* ordered Hf₀.₅Zr₀.₅O₂ in P-4m2, under 9 GPa: PET-OMat-S (machine-learned potential) (remark: without LO-TO splitting) highest zone-center phonon 671 cm⁻¹
* WC-type molybdenum mononitride: DFT (PBEsol) volume 10 Å³ per atom; vs expt.: MoN (P63mc): volume 10.01 Å³/atom (diffraction)
* NaLaZr2O6 in Fm-3m: MACE-MPA-0 (machine-learned potential) volume 14 Å³ per atom
* Zr₂PbBaO₆ in P4/mmm: DFT-LDA energy relative to the Amm2 structure 17.96 meV/atom